Calculated properties

r²SCAN0 gives Ce3ZrO8 [C2/c] (+3.6% biaxial strain in the (010) plane) a computed band-gap energy of 4.33 eV.
r²SCAN+rVV10 predicts that InAlN2 [P4/mmm] has a computed band-gap energy of 1.89 eV. In experiments on Al0.5In0.5N (alloy, wurtzite, P63mc), the optical gap is 2.56 eV (film, sputtered on sapphire, degenerate n-type 10^20-10^21 cm-3, Burstein-Moss shifted).
DFT (r2SCAN) gives HgZnS2 [P3m1] a computed band-gap energy of 0.38 eV.
GW (G0W0 from PBE) gives ScInGaN3 [Imm2] (ε_biax = +2.4% in the (001) plane) a computed band-gap energy of 1.89 eV.
r²SCAN+rVV10 predicts that BN [P-6m2] (started as WC type) has a computed band-gap energy of 0.00 eV. When BN (hexagonal, P63/mmc) is measured, the band gap is 5.9 eV (direct).
PW91 gives CuZnSe2 [R3m] a computed band-gap energy of 0.00 eV.
PBE+D3(BJ) predicts that In3GaSe4 [P3m1] (-1% uniaxial strain along [0001]) has a computed band-gap energy of 0.25 eV.
PBE0 predicts that wurtzite boron phosphide has a computed band-gap energy of 2.36 eV. Experiment gives BP (F-43m) a band gap of 2.0 eV (298 K).
HSE06@PBE predicts that a sheet of WTe2 has a computed band-gap energy of 1.69 eV.
HSE06@PBE gives YGaAlN3 [Cm] (+4.5% [001]/[100] shear strain) a computed band-gap energy of 3.55 eV.
hybrid DFT (HSE06) gives In3Ga2PAs4 [Imm2] (+4.5% shear strain between [001] and [010]) a computed band-gap energy of 0.46 eV.
optB88-vdW gives SnSiGe2 [Fmm2] a computed band-gap energy of 0.00 eV.
hybrid DFT (HSE06) predicts that InGaAl2N4 [P-42m] (external pressure of 7.5 GPa) has a computed band-gap energy of 3.24 eV.
GW (G0W0 from PBE) gives Al2AsSb [P3m1] (-2% biaxial strain in the (0001) plane) a computed band-gap energy of 1.01 eV.
PBE0@PBE gives CsCdN3O6 [R3] a computed band-gap energy of 4.92 eV.
DFT (r2SCAN) gives WGeSi [Cm] (+1% strain applied along the [010] axis) a computed band-gap energy of 0.00 eV.
DFT (PBEsol) predicts that Ba2TiPbO6 [Fm-3m] (ε_biax = -1.2% in the (001) plane) has a computed band-gap energy of 1.62 eV.
HSE06@PBE predicts that LiZnP [F-43m] has a computed band-gap energy of 1.94 eV. In the lab, it shows a band gap of 2.04 eV (half-Heusler).
GW (G0W0 from PBE) gives wurtzite aluminum antimonide [P63mc] (ε_biax = +2.4% in the (11-20) plane) a computed band-gap energy of 1.30 eV. When unstrained AlSb (zincblende, F-43m) is measured, the band gap is 1.58 eV (300 K).
DFT (LDA) gives GaAlO3 [R32] (ε_biax = -1.2% in the (11-20) plane) a computed band-gap energy of 4.01 eV. Experimentally, GaAlO3 (alloy, R-3c) has a band gap of 6.45 eV (film, XPS energy-loss onset).
r²SCAN+D3(BJ) gives InAlAsSb [R3m] a computed band-gap energy of 0.28 eV.
GW (G0W0 from PBE) gives zinc-blende ZnS [F-43m] a computed band-gap energy of 3.10 eV. In the lab, it shows a band gap of 3.6 eV (sphalerite, at Γ).
DFT (PBE) predicts that Hf2W [Cmmm] has a computed band-gap energy of 0.00 eV.
DFT (PBE) gives LuGaAl2O6 [R3] a computed band-gap energy of 3.79 eV.